Calculated properties

- tetragonal InAl2P2As in I-4m2, no. 119, +3% (001) biaxial strain: GGA-PBEsol atomic volume 23 Å^3/atom
- wurtzite GaP in P63mc: rVV10 atomic volume 21 Å^3/atom [observed: GaP (F-43m): volume = 20.24 Å³/atom (diffraction)]
- cubic perovskite potassium magnesium fluoride, under 3 GPa pressure: PBEsol+D3(BJ) atomic volume 12 Å^3/atom [observed: KMgF3 (Pm-3m) at ambient pressure: volume = 12.70 Å³/atom (diffraction)]
- B2 CdAg: GGA-PBEsol atomic volume 18 Å^3/atom [observed: volume = 18.46 Å³/atom (diffraction)]
- 2H-tin disulfide: r²SCAN+D3(BJ) atomic volume 23 Å^3/atom
- VWN in P4/nmm: GGA-PBEsol atomic volume 11 Å^3/atom
- hexagonal PdCu2Sn in P-6m2, no. 187: PET-OMat-S (machine-learned potential) atomic volume 17 Å^3/atom
- hexagonal Ti (titanium) in P6/mmm, no. 191, under 6 GPa pressure: LDA atomic volume 15 Å^3/atom [observed: Ti (P63/mmc) at ambient pressure: volume = 17.66 Å³/atom (diffraction)]
- fluorite-type lanthanum dihydride, -0.5% (001) biaxial strain: GGA-PBEsol atomic volume 15 Å^3/atom [observed: unstrained LaH2 (Fm-3m): volume = 15.09 Å³/atom (diffraction)]
- cubic ZnO (zinc oxide) in F-43m, no. 216, -2.4% uniaxial deformation along [110]: r²SCAN atomic volume 12 Å^3/atom [observed: unstrained ZnO (P63mc): volume = 11.90 Å³/atom (298 K, diffraction)]
- rutile-type ruthenium dioxide, under 1.5 GPa pressure: GGA-PBEsol atomic volume 10 Å^3/atom [observed: RuO2 (P42/mnm) at ambient pressure: volume = 10.46 Å³/atom (diffraction)]
- rhombohedral RhAl (rhodium aluminide) in R-3m, no. 166: PET-OMAD-S (machine-learned potential) atomic volume 13 Å^3/atom